Calculated properties

1. Ga5Al2PAs6 (Cm), Sn substituting for Al (site 2 of 2), 1 in 6: GGA-PBE (remark: doubtful) total spin moment m$_{s}$ of the cell 0.240 μ_B, largest atomic spin magnetic moment 0.030 μ_B
2. copper iodide CuI (P3m1, #156), two-dimensional crystal, layer count 2: PBE+D3(BJ) mean nearest-neighbor separation 2.607 Å, thickness t measured between outermost atomic centres 11.04 Å, mean layer spacing 7.153 Å
3. Al$_{2}$PAs (Pmn2$_{1}$, #31), (100)-oriented surface, slab thickness = 5.9 Å: GGA-PBEsol surface formation energy 0.9 J m⁻²
4. intermetallic TiVCo$_{4}$Sn$_{2}$ (P4/mmm, #123): GGA-PBEsol volume 13 A^3/atom
5. magnesium zinc oxide MgZnO$_{2}$ (Pmn2$_{1}$, #31), (100)-oriented surface, slab thickness = 9.9 Å: PBE+D3(BJ) (remark: doubtful: it includes the strain energy of another functional's geometry) surface formation energy 1.6 J m⁻²
6. KAg2PS4 (I222): HSE06@PBE theoretical bandgap energy 2.3 eV; vs measured: KAg2PS4 (I-42m): optical gap = 2.92 eV (at an unstated temperature, from a Tauc plot)
7. TiGeSi (C2/c, #15), (001)-oriented surface, slab thickness = 6.5 Å: PET-OMat-S (machine-learned potential) surface formation energy 1.5 J m⁻²
8. CoNiPtSi₆ (Imm2): GGA-PBEsol average nearest-neighbor distance around Pt (CN = 8) 2.467 Å
9. barium lanthanum tantalum oxide Ba$_{2}$LaTaO$_{6}$ (R-3, #148), neutral barium vacancy, 30-site supercell, all Δμ = 0 relative to the elemental phases: r²SCAN formation enthalpy 9.2 eV
10. intermetallic GaAl$_{6}$ (C2/m, #12), (100)-oriented surface, slab thickness = 4.7 Å: GGA-PBEsol theoretical bandgap energy 0.0 eV
11. Sc3Cd2AgSn3 (Amm2): GGA-PBE (remark: doubtful: it includes the strain energy of another functional's geometry) formation enthalpy -0.3 eV/atom
12. intermetallic FePt$_{2}$Ni (Pmmm, #47), (110)-oriented surface, slab thickness = 4.3 Å: MACE-MPA-0 (machine-learned potential) (remark: doubtful) surface formation energy 1.7 J m⁻²